[HLE17] ScAgS2 [P3m1]: directional harmonic mean hole mass ⟨1/m_h*⟩⁻¹ = 0.566 mₑ
[PBEsol] K2Li2SeTe [P4mm, tetragonal]: lowest optical-branch frequency at the BZ center (negative for an imaginary mode) = 79.40 cm-1, κ_l,avg (300 K) = 1.969 W/(m K), 300 K lattice thermal conductivity (LTC) transverse to the c axis = 2.361 W/(m K), c-axis lattice thermal conductivity at 300 K = 1.184 W/(m K), orientation-averaged phonon thermal conductivity at 300 K for isotopically pure material = 2.014 W/(m K), average high-frequency dielectric constant = 4.387
[LDA] Ta2NbCN2 [Ama2, orthorhombic]: average DOS within approximately ±0.4 eV of the Fermi level = 0.247 states/eV per atom
[HSE06] AgAsF4 [P4/mmm, tetragonal]: calculated band-gap energy = 3.21 eV
[PBEsol] NiAu2Si [I-4m2, tetragonal]: average DOS within approximately ±0.2 eV of the Fermi level = 0.496 states/eV per atom, ⟨v_F⟩ = 4.169 10⁵ m/s
[HSE06] TaRhCo4 [F-43m, cubic] (remark: doubtful: the run may have ended in a false, metastable or unconverged electronic or spin state): lowest optical-branch frequency at the BZ center (negative for an imaginary mode) = -276.4 cm-1
[HSE06] MnPdCuGe2 [I-4m2, tetragonal]: lowest optical-branch frequency at the BZ center (negative for an imaginary mode) = 31.59 cm-1
[PBEsol] FeCo5Ge2 [I4/mmm, tetragonal]: compression modulus = 214 GPa
[HSE06] wurtzite BP, -3.6% uniaxial deformation along [0001], cell otherwise fixed: calculated direct band gap = 3.452 eV; vs lab value: BP (F-43m): smallest direct gap 4.25 eV (film, photo- and electroreflectance)
[EAM (force field)] ZrPd8 [I4/mmm, tetragonal]: compression modulus = 152 GPa
[MACE-MPA-0 (machine-learned potential)] InAsO4 [I41/a, tetragonal]: lowest optical-branch frequency at the BZ center (negative for an imaginary mode) = 109.0 cm-1
[OFR2] VNi5 [C2/m, monoclinic]: calculated band-gap energy = 0.00 eV
[PBEsol+D3(BJ)] InGa6P7 [R3m, rhombohedral] (remark: doubtful: it includes the strain energy of another functional's geometry): enthalpy of formation = -0.32 eV atom⁻¹
[PBEsol] Ba4PI4Br [C2/m, monoclinic]: average high-frequency dielectric constant = 4.294, orientationally averaged refractive index in the long-wavelength limit = 2.072
[r2SCAN] AgCu2PS4 [Pmn21], +1.6% biaxial strain in the (001) plane, other dimensions held: lowest optical-branch frequency at the BZ center (negative for an imaginary mode) = 36.97 cm-1, average high-frequency dielectric constant = 7.746, orientationally averaged refractive index in the long-wavelength limit = 2.783
[r2SCAN] NaPtPS2O2 [Ima2, orthorhombic] (remark: doubtful: the cell and its end members may not have kept one structure): NaPtPS4–NaPtPO4 mixing energy (I4/mcm endmembers as reference) = 27.13 meV per atom